First-principles data

MgHg3S4 (Amm2) / PET-MAD-S 1.6 (machine-learned potential) / ΔEf -0.6 eV atom⁻¹
monoclinic Al2In4P3Sb3 (Cm, monoclinic), under biaxial strain of +1.5% in the (001) plane / DFT (r2SCAN) / theoretical minimum direct band gap 0.292 eV
CdI2, sheet / PET-OMat-S (machine-learned potential) (remark: without LO-TO splitting) / highest Γ-point phonon frequency 137 cm-1
WZ gallium arsenide / PET-MAD-S 1.6 (machine-learned potential) / elastic tensor component C44 32.99 GPa / VRH Poisson's ratio 0.238 / empirical-model Hv 6.080 GPa / longitudinal sound speed in the polycrystalline material 4.718 km s⁻¹ / aggregate shear-wave velocity VS 2.767 km s⁻¹ / θD from elastic constants 321.9 K [experiment: GaAs (F-43m): Poisson's ratio = 0.24, microindentation hardness = 7.5 GPa, longitudinal speed of sound = 5.2 km/s (293 K), transverse speed of sound = 3.35 km/s (single crystal, 300 K, piezoelectrically active shear mode); GaAs (zincblende, F-43m): Debye temperature = 345 K (0 K, from elastic constants)]
HfSiO4 (P2), +3% shear strain between [001] and [010] / RPBE (remark: doubtful) / electron band mass 1.91 m_0
monoclinic AlAuSSe (Cc, monoclinic), fixed AgAlSSe cell / DFT (PBEsol) / theoretical minimum direct band gap 1.964 eV
hexagonal ordered Ta0.5Nb0.5N (P-6, hexagonal) / LDA (VWN) / density of states N(E) averaged over approximately EF ± 0.4 eV 0.128 states/eV per atom
WMo3 (C2/m), -0.5% biaxial strain in the (010) plane / DFT (PBEsol) / average volume per atom 15 Å^3/atom
h-boron nitride (P6_3/mmc, hexagonal), under 3 GPa pressure / r2SCAN+rVV10 / theoretical band gap 3.8 eV [experiment: BN (hexagonal, P63/mmc) at ambient pressure: band gap = 6.4 eV (approximate)]
RuCo2NiSi4 (R-3m), -3.6% uniaxial strain along [11-20], other dimensions held / DFT (PBEsol) / density of states N(E) averaged over approximately EF ± 0.2 eV 0.371 states/eV per atom
trigonal TaTiZrN3 (P-3m1, trigonal), P-3m1 chemical order, 0% hetero-pairs / DFT (PBE) (remark: doubtful: it includes the strain energy of another functional's geometry) / energy relative to the ordered P3m1 structure 17.44 meV/atom
trigonal AlCdBaSi2 (P3m1, trigonal) / MACE-MPA-0 (machine-learned potential) / ΔEf -0.1 eV atom⁻¹
monoclinic ordered Ge0.25Si0.75O2 (P2/m, monoclinic), under biaxial strain of +2% in the (010) plane / HSE03 / theoretical minimum direct band gap 5.362 eV
Bi5SbSeTe8, ultrathin sheet, strained +2% along both in-plane axes / DFT (r2SCAN) / ionization potential (IP) 5.6 eV
rhombohedral AlBiSe2Te (R3m, rhombohedral) / PET-MAD-S 1.6+D3(BJ) (machine-learned potential) (remark: without LO-TO splitting) / highest Γ-point phonon frequency 306 cm-1
LiBaMnF6 (Cc) / DFT (r2SCAN) / largest single-site spin moment (m_max) 3.740 Bohr magnetons
trigonal ordered YIn0.5Al0.5N2 (P3m1, trigonal) / PET-OMat-S (machine-learned potential) / VRH shear modulus G 33.76 GPa / isotropic Young's modulus in the Voigt–Reuss–Hill (VRH) scheme 92.39 GPa / elastic tensor component C11 166.7 GPa / elastic tensor component C12 95.74 GPa / elastic tensor component C13 91.63 GPa / elastic tensor component C33 162.8 GPa
orthorhombic Fe4Y2Sr2O11 (Cmmm, orthorhombic) / PBE+U / largest single-site spin moment (m_max) 4.250 Bohr magnetons
Ru4SiPb (P-6m2) / DFT (PBE) / ΔEf 0.4 eV atom⁻¹
monoclinic Nb4Ta3P7 (C2/m, monoclinic) / MACE-MPA-0 (machine-learned potential) / VRH shear modulus G 74.91 GPa / isotropic Young's modulus in the Voigt–Reuss–Hill (VRH) scheme 197.0 GPa / VRH Poisson's ratio 0.315 / longitudinal sound speed in the polycrystalline material 5.692 km s⁻¹ / aggregate shear-wave velocity VS 2.961 km s⁻¹ / θD from elastic constants 393.9 K
tetragonal Pt2Sb (P4/nmm, tetragonal) / SevenNet-l3i5 (machine-learned potential) (remark: without LO-TO splitting) / highest Γ-point phonon frequency 176 cm-1
tetragonal NbHfO4 (P-4m2, tetragonal), fixed HfTiO4 cell / DFT (PBE) / avg. NN distance rNN 2.027 angstrom / ⟨d⟩ from the Nb site to its 4 NNs 2.017 angstrom
cubic cesium hexaiodostannate (Fm-3m, cubic) / DFT (r2SCAN) / mass density 4.584 g/cm³ / avg. NN distance rNN 3.175 angstrom / unit cell dimension a 11.84 angstrom / ⟨d⟩ from the Sn site to its 6 NNs 2.885 angstrom [experiment: a = 11.628 Å (cubic vacancy-ordered perovskite, powder XRD)]
orthorhombic scandium monogermanide (Cmcm, orthorhombic), under biaxial strain of -1% in the (100) plane / DFT (PBE) / density of states N(E) averaged over approximately EF ± 0.2 eV 0.493 states/eV per atom / average vF 4.459 10⁵ m/s
CdI2-type hafnium diselenide / vdW-DF2 / electron band mass 0.59 m_0
alpha-cobalt (P6_3/mmc, hexagonal), under biaxial strain of -1.6% in the (0001) plane / DFT (PBEsol) / average volume per atom 10 Å^3/atom [experiment: unstrained Co (P63/mmc): volume = 11.08 Å³/atom (diffraction)]
C15 Co2Sc / DFT (PBEsol) / magnetic moment 0.6 μB per atom
monoclinic AgP2VSe6 (C2, monoclinic) / PBE+D3(BJ) / magnetic moment 0.2 μB per atom [experiment: saturation moment per atom = 0.15 μB (isothermal magnetization)]
TiMo (Cmmm), at 8 GPa / DFT (PBE) / largest Ti–ligand distance in the first coordination shell 3.132 angstrom / ΔV/V0 -4.108 %
orthorhombic Ni4CoSi10 (Immm, orthorhombic), +3% [001] uniaxial strain / DFT (r2SCAN) / density of states N(E) averaged over approximately EF ± 0.4 eV 0.212 states/eV per atom
wurtzite AlP (P63mc) / WC / average volume per atom 20 Å^3/atom
orthorhombic magnesium silicon phosphide (Pna2_1, orthorhombic) / HSE06@PBE / theoretical band gap 2.5 eV [experiment: MgSiP2 (chalcopyrite, I-42d): band gap = 2.03 eV (298 K, pseudodirect, E perpendicular to c, photoconductivity)]